First-principles data

Compound	Space group	Case	measured	Theory	Remark	Result
alpha-SnS	Pnma	-	a = 11.32, b = 4.05, c = 4.242 Å (diffraction, on the paper's own axes)	vdW-DF2	-	a-axis lattice constant 12.113 Å; lattice parameter b 4.129 Å; cell length c 4.741 Å
C40 NbSi2	P6222	on the r2SCAN structure	formation enthalpy -138.1 kJ/mol (hexagonal, 298 K)	RPA	-	formation enthalpy -0.51 eV/atom
inverse Heusler Fe$_{2}$CoGa	-	-	-	optB88-vdW	-	formation enthalpy -0.12 eV/atom
zinc blende CdTe	F$\bar{4}$3m	-	static permittivity 10.2 (zincblende, 300 K)	r2SCANh	-	static k value 10.2
hexagonal LiIO$_{3}$	-	-	a = 5.481 Å	BLYP	-	a-axis lattice constant 5.622 Å; cell length c 5.454 Å
A15 Cr$_{3}$Ga	-	-	-	LAK	-	μ$_{spin}$(Cr) 3.12 Bohr magnetons
hcp Co	P63/mmc	-	a = 2.5 Å	r2SCAN0	-	a-axis lattice constant 2.673 Å; cell length c 4.147 Å
marcasite-type RuP2	Pnnm	on the r2SCAN structure	optical gap 1.0 eV (ceramic, 298 K, approximate, sintered, diffuse reflectance)	G0W0 from r2SCAN	-	calculated band gap 0.95 eV
CdI2-type MnI$_{2}$	-	-	-	optB86b-vdW	in its own antiferromagnetic order	net magnetic moment μ 0.00 μB per atom
Ba$_{3}$Dy$_{2}$P$_{4}$S$_{16}$	Pbcn	-	-	r2SCAN0	4f levels left out	calculated minimum direct energy gap 4.40 eV
Cd$_{2}$SnO$_{4}$	Pbam	-	a = 5.546, b = 9.888, c = 3.193 Å (diffraction, on the paper's own axes)	PBE+D3	-	a-axis lattice constant 5.616 Å; lattice parameter b 9.999 Å; cell length c 3.219 Å
CsTmZnTe$_{3}$	Cmcm	-	volume 34.86 Å³/atom (153 K, diffraction)	BLYP	-	mean atomic volume 40.2 Å³/atom